Simulation summary

compound  space group  case  lab value  method  result
zirconium dihydride  Fm-3m, No. 225  on the lattice of TiH2  -  PBE  DOS near EF (about ±0.2 eV) 0.370 states/eV per atom; mean carrier speed at the Fermi energy 3.064 10⁵ m/s; C11 217.7 GPa; C12 375.8 GPa; C44 -73.41 GPa
hcp cobalt  -  -  saturation moment per atom = 1.71 μB  r2SCAN  magnetic moment per atom 1.74 μB/atom
Ga5In3N8  P3m1  -  -  HSE06@PBE  calculated minimum vertical band gap 1.455 eV
AlSc2InN4  I4/mmm, No. 139  -  -  PBEsol  volume per atom 10.9 Å^3/atom